Computed values

Formula & Symmetry & Case & Method & Remark & Result & lab value \\
\hline
SeTe$_2$Zn$_3$ & No. 44 & - & PBEsol & - & lowest optical phonon frequency at Γ (imaginary shown as negative) 57.25 cm^-1 & - \\
BST50 & No. 99 & (001) biaxial strain, ε = +1.5% & PBEsol & - & strain along the (001) plane normal -1.431 % & - \\
Co$_2$PtNiSi$_4$ (cobalt platinum nickel silicide) & No. 6 & at a pressure of 1.5 GPa & PET-OMat-S (machine-learned potential) & - & atomic volume 12.7 Å^3/atom & - \\
BInSb$_2$ & No. 115 & - & PET-OMat-S (machine-learned potential) & - & atomic volume 26.5 Å^3/atom & - \\
inverse perovskite InNSm$_3$ & - & +0.75% [001] uniaxial strain & PBE & - & DOS near E$_F$ (about ±0.2 eV) 3.972 states/eV per atom; spin polarisation of the electronic states near the Fermi level 75.29 %; maximum spin magnetic moment on a single atom 5.415 μB; E$_{strain}$ 0.296 meV/atom; σ$_{uniaxial}$ (tensile > 0) 0.552 GPa & - \\
alpha-vanadium pentoxide & No. 59 & - & PBEsol & - & distance from oxygen to the furthest atom in its first coordination sphere 2.024 Å & - \\
LiFeP (lithium iron phosphide) & No. 129 & +4.5% [110] uniaxial strain & PBEsol & - & length of lattice vector a 3.742 Å; ρ$_{calc}$ 3.853 g/cc; ⟨d$_{NN}$⟩ 2.342 Å; shortest Fe–X distance (X in the first shell) 2.208 Å; distance from iron to the furthest atom in its first coordination sphere 2.208 Å; mean ε$_{trans}$ -0.803 % & unstrained LiFeP (tetragonal Cu2Sb type, P4/nmm): a = 3.694, c = 6.045 Å (powder X-ray diffraction) \\
Sn3Ge2SiN8 & Pm & +1.5% uniaxial strain along [100] & PBEsol & - & conduction-band effective mass 0.19 m₀ & - \\
LuSe & P63/mmc & - & PET-OMAD-S (machine-learned potential) & - & energy difference ΔE vs. the rock salt (B1) structure -69.38 meV/atom & - \\
MoSe$_2$Te$_2$W & No. 187 & - & PBE & - & conduction-band effective mass 0.71 m₀ & - \\
ScN & P63mc & on the lattice of GaN & PBE & - & calculated minimum direct energy gap 3.034 eV & unstrained ScN (rock-salt, Fm-3m): smallest direct gap 2.1 eV \\
B$_{12}$C$_2$Mn & No. 74 & - & PBE & - & E$_f$ -0.05 eV atom⁻¹ & - \\
K$_3$RbSeTe$_4$ & No. 44 & - & PBE & - & ρ$_{calc}$ 3.367 g/cc; ⟨d$_{NN}$⟩ 3.084 Å; length of lattice vector a 10.30 Å; unit-cell edge length b 10.37 Å; c-axis lattice parameter 14.63 Å & - \\
ScBa2BiO6 & P4/mmm & - & SevenNet-0 (machine-learned potential) & without LO-TO splitting & highest optical phonon frequency at Γ 528 cm^-1 & - \\
PtMg$_2$ intermetallic & No. 225 & - & WC & - & DOS near E$_F$ (about ±0.2 eV) 0.293 states/eV per atom; average v$_F$ 9.667 10⁵ m/s & - \\
KCrH$_3$ (potassium chromium hydride) & No. 221 & - & PBE & - & atomic volume 11.9 Å^3/atom & - \\
Br$_6$Cs$_2$LiSb & No. 38 & [001], [100] shear strain component = +1.5% & HSE06 & - & calculated minimum direct energy gap 0.938 eV & - \\
SSeZn$_2$ & No. 46 & - & HSE06@PBE & - & calculated band-gap energy 2.68 eV & - \\
Rb2AgI3 & P-3m1 & - & MACE-MPA-0 (machine-learned potential) & - & atomic volume 42.4 Å^3/atom & Rb2AgI3 (Pnma): volume 41.90 Å³/atom (diffraction) \\
SiGe & R3m & +1.6% biaxial strain in the (0001) plane & PET-MAD-S 1.6 (machine-learned potential) & without LO-TO splitting & highest optical phonon frequency at Γ 445 cm^-1 & Si0.5Ge0.5 (diamond-type random alloy, Fd-3m): highest zone-centre phonon 490 cm⁻¹ (film, 300 K, Raman scattering) \\
antiperovskite Ca3NBi & Pm-3m & - & PET-OMAD-S (machine-learned potential) & without LO-TO splitting & highest optical phonon frequency at Γ 312 cm^-1 & - \\
alpha-Ga2O3 & R-3c & +1.6% biaxial strain in the (0001) plane & PBEsol & - & calculated band-gap energy 2.39 eV & unstrained Ga2O3 (α, corundum, R-3c): band gap 5.1 eV \\
AsCaCr$_2$P & No. 156 & at a pressure of 4 GPa & PBE & - & atomic volume 18.0 Å^3/atom & - \\
rock-salt hafnium carbide & - & -2% [001] uniaxial strain & PBE & - & atomic volume 12.4 Å^3/atom & - \\
wurtzite indium phosphide & No. 186 & +1.6% [1-100] uniaxial strain & GFN1-xTB (tight binding) & - & E$_{strain}$ 1.542 meV/atom; σ$_{uniaxial}$ (tensile > 0) 1.169 GPa & - \\
Hf2Ti2TaN5 & Imm2 & - & MACE-MPA-0 (machine-learned potential) & - & lowest optical phonon frequency at Γ (imaginary shown as negative) 46.47 cm^-1 & - \\
Co2SiO4 & Fd-3m & +0.5% biaxial strain in the (001) plane & PET-OMat-S (machine-learned potential) & - & atomic volume 9.9 Å^3/atom & unstrained Co2SiO4 (Pnma): volume 10.62 Å³/atom (diffraction) \\
Mg4SSeTe2 & P-42m & -1% biaxial strain in the (001) plane & PBEsol & - & atomic volume 28.4 Å^3/atom & - \\
O$_6$PbSnSrTi & No. 25 & constrained to the BaSrTiSnO$_6$ lattice & MACE-MPA-0 (machine-learned potential) & without LO-TO splitting & highest optical phonon frequency at Γ 695 cm^-1 & - \\
In2NP & P-4m2 & - & PBE & - & single-crystal elastic constant C44 44.26 GPa & - \\
lanthanum scandate & No. 156 & - & GW (G₀W₀@PBE) & - & calculated band-gap energy 5.40 eV & LaScO3 (Pnma): band gap 6.0 eV (onset of optical conductivity) \\
O$_6$PtSeSr$_2$ & No. 87 & - & MACE-MPA-0 (machine-learned potential) & without LO-TO splitting & highest optical phonon frequency at Γ 521 cm^-1 & - \\